Calculated properties

Sn2Ge5Si (Pm), +4.5% uniaxial strain along [100] by SCAN -> theoretical bandgap 0.0 eV
monoclinic ScGaAl2N4 (Pm), +2.25% uniaxial strain along [010], other dimensions held by PBE -> theoretical bandgap 2.9 eV
monoclinic HgCd3S4 (Pm), at 4.5 GPa by PBEsol -> theoretical bandgap 0.7 eV
monoclinic Al3As2Sb (Cm), +1% biaxial strain in the (001) plane by HSE06@PBE -> theoretical bandgap 1.7 eV
hexagonal AgLiO (P63/mmc) by HSEsol -> theoretical bandgap 0.0 eV
MoSnSi (P3212), -2% biaxial strain in the (0001) plane by HSE06@PBE -> theoretical bandgap 0.6 eV
manganese phosphorus trisulfide, freestanding sheet, on the lattice of MnPSe3 by LDA -> theoretical bandgap 0.0 eV
trigonal InGaN2 (P3m1), +4.5% biaxial strain in the (0001) plane, other dimensions held by PBEsol+D3 (remark: doubtful: the gap is so narrow that the bands may be crossed or inverted) -> theoretical bandgap 0.1 eV; vs observed: In0.5Ga0.5N (alloy, wurtzite, P63mc): band gap = 1.75 eV (film, 295 K, optical absorption)
monoclinic HfGeSi2O8 (C2/m) by GW (G0W0@PBE) -> theoretical bandgap 5.4 eV
bismuth chloride, freestanding sheet, -0.8% uniaxial strain in its plane, at right angles to a shortest lattice vector by revPBE -> theoretical bandgap 3.5 eV
NbW2Mo3 (Cmm2), -3% biaxial strain in the (010) plane by r²SCAN -> theoretical bandgap 0.0 eV
w-boron nitride (P63mc) by r²SCAN -> theoretical bandgap 5.7 eV; vs observed: BN (hexagonal, P63/mmc): band gap = 6.4 eV (approximate)
tetragonal Pb3SSe2 (I4/mmm) by HSE06@PBE -> theoretical bandgap 0.5 eV
L11 PtCu (R-3m), +2% biaxial strain in the (0001) plane, other dimensions held by BLYP -> theoretical bandgap 0.0 eV
Ge2ZrHfO6 (Pmm2) by mBJ -> theoretical bandgap 2.2 eV
Cs2PbSnF6 (P4/mmm) by LDA -> theoretical bandgap 1.8 eV